Simulation summary

We ran r2SCAN+rVV10 on a 2D sheet of HfSe<sub>2</sub> and found that its CBM depth below vacuum is 4.93 eV.

When a neutral Ge monovacancy (V<sub>Ge</sub>) in ordered Ge<sub>0.25</sub>Si<sub>0.75</sub> (space group P3m1) (36-atom cell) is calculated with DFT (LDA) (remark: doubtful), the net spin magnetization integrated over the cell is 0.499 μB and the maximum local spin moment is 0.250 μB.

We ran rev-vdW-DF2 on WSnSe4 (space group P-6m2) and found that its lattice parameter a is 3.509 angstrom and its unit-cell edge length c is 13.00 angstrom.

We ran DFT-PBE on BaAgAs (space group P6<sub>3</sub>/mmc) and found that its theoretical band-gap energy is 0.00 eV.

We ran DFT-r2SCAN on MgSc (space group R-3m) and found that its density of electronic states g(E) within roughly 0.4 eV on either side of the Fermi level is 0.922 states/eV per atom.

When Ge incorporated on the Al sublattice (Ge<sub>Al</sub>) in ordered Mg<sub>0.5</sub>Zn<sub>0.5</sub>Al<sub>2</sub>O<sub>4</sub> (space group I-4m2) (1 in 8) is calculated with DFT-PBEsol (remark: doubtful), the net spin magnetization integrated over the cell is 0.004 μB and the maximum local spin moment is 0.002 μB.

We ran DFT-PBEsol on ordered Ga<sub>0.5</sub>Al<sub>0.5</sub>P (space group Pm) and found that its lattice parameter a is 6.677 angstrom, its unit-cell parameter b is 3.860 angstrom and its unit-cell edge length c is 9.445 angstrom.

We ran DFT-PBEsol on filled skutterudite LaFe<sub>4</sub>Sb<sub>12</sub> and found that its maximum local spin moment is 0.242 μB.

We ran DFT-PBE on a (100)-cut slab of GaAl<sub>2</sub>As<sub>3</sub> (about 8 Å thick ({110} on the underlying cubic axes)) and found that its CBM depth below vacuum is 4.10 eV.

We ran PET-OMat-S (machine-learned potential) on the InGaTe<sub>5</sub> (100) surface (space group I-4) (11.9 Å film) (remark: doubtful: the cell isn't fully relaxed) and found that its surface energy σ is 0.14 J/m^2.

We ran revPBE on Cu2ScGaO4 (space group P-3m1) (remark: doubtful: it includes the strain energy of another functional's geometry) and found that its formation energy per atom is -1.69 eV/atom.

When AlBN2 (space group P3m1) is calculated with DFT-PBEsol, the average volume per atom is 8.2 Å3/atom.

We ran DFT-PBEsol on Cu incorporated on the Fe sublattice (Cu<sub>Fe</sub>) (4-fold site) in Fe<sub>3</sub>O<sub>4</sub> (space group I4<sub>1</sub>/amd) (1 in 12) and found that its ΔE<sub>sub</sub> is 2.01 eV.

When the (111) surface of cubic Ag2O (space group Pn-3m) (5.6 Å film) is calculated with DFT-PBE, the CBM depth below vacuum is 4.73 eV.

When the TaMoN<sub>2</sub> (10-10) surface (space group P-3m1) (9.9 Å film) is calculated with DFT-PBEsol, the work function Φ is 4.33 eV.

When YScInN<sub>3</sub> (space group Pmmm) is calculated with MACE-MPA-0 (machine-learned potential), the G<sub>Hill</sub> is 116.7 GPa, the VRH Young's modulus is 286.9 GPa, the Γ-point frequency of the computational cell's topmost phonon branch is 578.6 1/cm, the mixing enthalpy with respect to Pmmm Sc<sub>2</sub>InN<sub>3</sub> and Pmmm Y<sub>2</sub>InN<sub>3</sub> is 19.32 meV per atom, the Poisson's ratio (Hill) is 0.229 and the longitudinal acoustic velocity (polycrystalline average) is 7.353 km/s.

We ran PET-MAD-S 1.6 (machine-learned potential) on gamma-TiCu (space group P4/nmm) and found that its average volume per atom is 14.1 Å3/atom. Experimentally, it has a volume of 14.22 Å³/atom (diffraction).

We ran r2SCAN+D4 on ordered In<sub>0.5</sub>Ga<sub>0.5</sub>AlS<sub>3</sub> (space group R3) and found that its average volume per atom is 18.4 Å3/atom.

We ran DFT (LDA) on Ni<sub>4</sub>InSb (space group P-6m2) and found that its density of electronic states g(E) within roughly 0.2 eV on either side of the Fermi level is 0.611 states/eV per atom.

When the ZrRuN<sub>2</sub> (11-20) surface (space group R-3m) (6.6 Å film) is calculated with DFT-PBEsol, the work function Φ is 4.05 eV.

When the Ru<sub>3</sub>Ni (110) surface (space group Cmc2<sub>1</sub>) (13.5 Å film) is calculated with DFT-r2SCAN, the work function Φ is 4.76 eV.

When a neutral Sc monovacancy (V<sub>Sc</sub>) in ScLiSn (space group F-43m) (24-atom cell, from the pure elements) is calculated with DFT-PBE, the energy of formation is 0.68 eV.

When a neutral Sb monovacancy (V<sub>Sb</sub>) (site 1 of 4) in GaAl<sub>2</sub>Sb<sub>3</sub> (space group Cm) (36-atom cell, from the pure elements) is calculated with DFT-r2SCAN (remark: doubtful: it includes the strain energy of another functional's geometry), the energy of formation is 3.42 eV.

We ran DFT-PBEsol on a neutral P antisite on the Al site (P<sub>Al</sub>) in InGaAlP<sub>3</sub> (space group P3m1) (24-atom cell) and found that its average outward breathing displacement of the defect's nearest neighbours is -0.036 angstrom and its maximum atomic displacement in the host lattice is 0.196 angstrom.